DFT results

Crystal & Space group & System & Theory & Result & experiment \\
\hline
MgRh4CoGa2 & P4/mmm & +3.6% shear strain between [001] and [110] & HISS & density of states within about 0.2 eV of the Fermi level 0.240 states/eV per atom; spin polarisation near the Fermi level -2.35 %; largest spin moment on one atom 2.536 μB & - \\
CF$_4$ & C2/c & at 4 GPa & vdW-DF-C09 & volume 9.8 Å³ per atom & CF4 (C2/c) at ambient pressure: volume = 13.28 Å³/atom (diffraction) \\